Calculated properties

LaAuGe in P6_3mc, (0001)-plane biaxial strain: -0.75% | r²SCAN | energy relative to the unstrained structure: 1.414 meV atom⁻¹ | ⟨σ∥⟩ (tension positive): -1.091 GPa
B3 BeTe, (110)-plane biaxial strain: +2.4% | PET-MAD-S 1.6 (machine-learned potential) | energy relative to the unstrained structure: 10.02 meV atom⁻¹ | ⟨σ∥⟩ (tension positive): 2.851 GPa
c-BAs | GGA-PBE (remark: without LO-TO splitting) | ω_max(Γ): 679 cm⁻¹; vs experiment: highest zone-centre phonon 698 cm⁻¹ (zinc blende, single crystal, 294 K, Raman spectroscopy)
Ti2Mo3 in R-3m | BLYP | volume: 16.5 Å^3/atom